Within DFT-PBE, HfNbAlC [P-3m1] is found to have a volume of 16 Å³ per atom. Within MACE-MPA-0 (machine-learned potential), α-BeO (biaxially strained by -1% in the (0001) plane) is found to have a volume of 7 Å³ per atom. When unstrained BeO (P63mc) is measured, the volume is 6.90 Å³/atom (diffraction). TaCu2KSe4 [#40] (biaxially strained by +1% in the (010) plane) was studied in DFT-r2SCAN, where its volume equals 27 Å³ per atom. In the lab, unstrained TaCu2KSe4 (Ama2) shows a volume of 25.52 Å³/atom (diffraction). Within DFT-PBE, VWO5 [Pmn21] is found to have a volume of 13 Å³ per atom. body-centered cubic Mo was studied in r2SCAN+rVV10, where its volume equals 16 Å³ per atom. As measured, it has a volume of 15.59 Å³/atom (diffraction). HfSiO4 [#216] was studied in DFT-PBE, where its volume equals 23 Å³ per atom. As measured, HfSiO4 (I41/amd) has a volume of 10.73 Å³/atom (diffraction). Within SevenNet-l3i5+D3(BJ) (machine-learned potential), 1T-HfS2 [#164] is found to have a volume of 22 Å³ per atom. Within DFT-PBEsol, Sn6In3CuAu2 [#156] (biaxially strained by -0.8% in the (0001) plane) is found to have a volume of 24 Å³ per atom. GaInP2 [#156] was studied in PET-OMAD-S (machine-learned potential), where its volume equals 23 Å³ per atom. zinc-blende GaN [#216] (biaxially strained by +3% in the (001) plane) was studied in optB88-vdW, where its volume equals 12 Å³ per atom. In experiments on unstrained GaN (P63mc), the volume is 11.52 Å³/atom (diffraction). TaSiC2 [R3m] was studied in DFT-PBE, where its volume equals 12 Å³ per atom. Within DFT-PBE, Ta2N [P-31m] (+2.4% uniaxial strain along [0001]) is found to have a volume of 14 Å³ per atom. Sn2ZnCdO6 [#146] was studied in DFT-PBEsol, where its volume equals 12 Å³ per atom. Pt4SiGe3 [#6] (biaxially strained by -3.6% in the (001) plane) was studied in PET-OMat-S (machine-learned potential), where its volume equals 18 Å³ per atom. Al3Ag5Sb4 [#25] was studied in DFT (LDA), where its volume equals 20 Å³ per atom. NiCo5Fe6 [#65] was studied in PET-OMat-S (machine-learned potential), where its volume equals 11 Å³ per atom. Within DFT-PBE, Pb2SSe [#166] is found to have a volume of 29 Å³ per atom. FeNi3 [#225] was studied in EAM (force field), where its volume equals 11 Å³ per atom. In experiments on FeNi3 (Pm-3m), the volume is 11.14 Å³/atom (diffraction). In3Ga2AsSb4 [R3m] (-0.8% biaxial strain in the (0001) plane) was studied in DFT-PBEsol, where its volume equals 31 Å³ per atom. Within PET-OMAD-S (machine-learned potential), SiIn [#186] is found to have a volume of 26 Å³ per atom. Within DFT-PBEsol, YLuSi2O7 [C2] (at 3 GPa) is found to have a volume of 12 Å³ per atom. Within DFT-PBEsol, SnGeSi8C10 [#6] is found to have a volume of 11 Å³ per atom. GaIn3N4 [#156] (biaxially strained by +1.2% in the (10-10) plane) was studied in DFT-PBEsol, where its volume equals 15 Å³ per atom. Within DFT (LDA), Cd2Hg2S3Se [P3m1] is found to have a volume of 25 Å³ per atom.